First-principles data

Crystal & Symmetry & Method & Result & experimental value \\
\hline
CaBi$_{2}$ & Cmcm & rVV10 & a-axis length 4.791 Å; lattice parameter b 17.364 Å; c-axis length 4.608 Å & a = 4.696, b = 17.081, c = 4.611 Å (orthorhombic ZrSi2 type, 300 K, powder XRD, on the paper's own axes) \\
zircon-type NdVO$_{4}$ & - & PBE0 & a-axis length 7.357 Å; c-axis length 6.416 Å & a = 7.31, c = 6.42 Å (ZrSiO4 type) \\
cubic perovskite KNiF$_{3}$ & - & revTPSS & a-axis length 4.018 Å & a = 4.002 Å (perovskite, 78 K, cubic or pseudocubic cell) \\
Bi$_{2}$Ge$_{3}$O$_{9}$ & P6$_{3}$/m & r2SCAN meta-GGA & a-axis length 7.001 Å; c-axis length 9.904 Å & a = 7.006, c = 9.786 Å (diffraction) \\
Cs$_{2}$Cd$_{3}$Te$_{4}$ & Ibam & r2SCAN+D4 & a-axis length 6.757 Å; lattice parameter b 13.181 Å; c-axis length 15.616 Å & a = 6.667, b = 13.01, c = 15.39 Å (diffraction, on the paper's own axes) \\
9R-BaRuO$_{3}$ & R-3m & DFT-LDA & a-axis length 5.630 Å; c-axis length 21.304 Å & a = 5.755, c = 21.621 Å (diffraction) \\
alpha-MoSi2 & I4/mmm & vdW-DF3-opt2 & a-axis length 3.211 Å; c-axis length 7.860 Å & a = 3.2, c = 7.86 Å (C11b) \\
TbB$_{4}$ & P4/mbm & DFT-LDA & a-axis length 7.015 Å; c-axis length 3.965 Å & a = 7.118, c = 4.029 Å (tetragonal) \\
ErBiW$_{2}$O$_{9}$ & Pnma & PBE0 & a-axis length 31.959 Å; lattice parameter b 5.629 Å; c-axis length 3.930 Å & a = 32.112, b = 5.64, c = 3.958 Å (293 K, diffraction, on the paper's own axes) \\
FeB-type HfSi & Pnma & r2SCAN meta-GGA & a-axis length 6.868 Å; lattice parameter b 3.772 Å; c-axis length 5.226 Å & a = 6.889, b = 3.772, c = 5.223 Å (diffraction, on the paper's own axes) \\
zinc-blende ZnSe & F-43m & BEEF-vdW & a-axis length 5.776 Å & a = 5.667 Å (cubic) \\
orthorhombic CaGeO$_{3}$ perovskite & - & rVV10 & a-axis length 5.405 Å; lattice parameter b 7.575 Å; c-axis length 5.347 Å & a = 5.261, b = 5.27, c = 7.447 Å (orthorhombic GdFeO3-type perovskite, single crystal, 300 K, Pbnm setting, single-crystal X-ray diffraction, on the paper's own axes) \\
P$_{2}$Se$_{5}$ & P2$_{1}$/c & HSEsol & a-axis length 6.933 Å; lattice parameter b 20.613 Å; c-axis length 5.781 Å; lattice angle β 114.02 deg & - \\
K3NaSn3Se8 & P4/nbm & r2SCAN+rVV10 & a-axis length 8.100 Å; c-axis length 13.712 Å & - \\
cubic CdSe & F-43m & HSE06 hybrid DFT & a-axis length 6.145 Å & a = 6.084 Å (sphalerite) \\
B2 TiRu & Pm-3m & revTPSS & a-axis length 3.054 Å & a = 3.06 Å (CsCl type) \\